double perovskite Cs₂CuBiCl₆, at 8 GPa by PBE+D3 (remark: without LO-TO splitting) → maximum zone-center phonon frequency (no LO-TO splitting) 346 cm^-1
B4 ZnO by PBE+D3(BJ) (remark: without LO-TO splitting) → maximum zone-center phonon frequency (no LO-TO splitting) 526 cm^-1; vs measured: highest zone-centre phonon 551.7 cm⁻¹ (single crystal, 10 K, inelastic neutron scattering)
corundum-type In₂O₃ (space group R3̄c, #167), +2% (0001) biaxial strain by DFT (PBE) (remark: without LO-TO splitting) → maximum zone-center phonon frequency (no LO-TO splitting) 542 cm^-1; vs measured: unstrained In2O3 (R-3c): highest zone-centre phonon 590.3 cm⁻¹ (powder, room-temperature Raman scattering)
4H-Ge (space group P6₃/mmc, #194), +2% (0001) biaxial strain by PW91 (remark: without LO-TO splitting) → maximum zone-center phonon frequency (no LO-TO splitting) 262 cm^-1; vs measured: unstrained Ge (diamond cubic, Fd-3m): highest zone-centre phonon 300.5 cm⁻¹ (300 K, micro-Raman spectroscopy)
TiTaWSi6 (space group P2) by SevenNet-l3i5 (machine-learned potential) (remark: without LO-TO splitting) → maximum zone-center phonon frequency (no LO-TO splitting) 394 cm^-1
PtIn2 (space group Fm-3m), at 4 GPa by DFT (PBEsol) (remark: without LO-TO splitting) → maximum zone-center phonon frequency (no LO-TO splitting) 152 cm^-1
zinc-blende GaAs (space group F4̄3m, #216) by GFN1-xTB (tight binding) (remark: without LO-TO splitting) → maximum zone-center phonon frequency (no LO-TO splitting) 212 cm^-1; vs measured: highest zone-centre phonon 267.5 cm⁻¹ (zone-centre TO phonon)
Pb₂SbTaS₆ (space group C2/m, #12) by SevenNet-l3i5 (machine-learned potential) (remark: without LO-TO splitting) → maximum zone-center phonon frequency (no LO-TO splitting) 378 cm^-1